DFT results

PBE run on L12 Pt3Mn [Pm-3m] finished: mean atomic volume = 15 Å3/atom [experiment: volume 14.83 Å³/atom (diffraction)]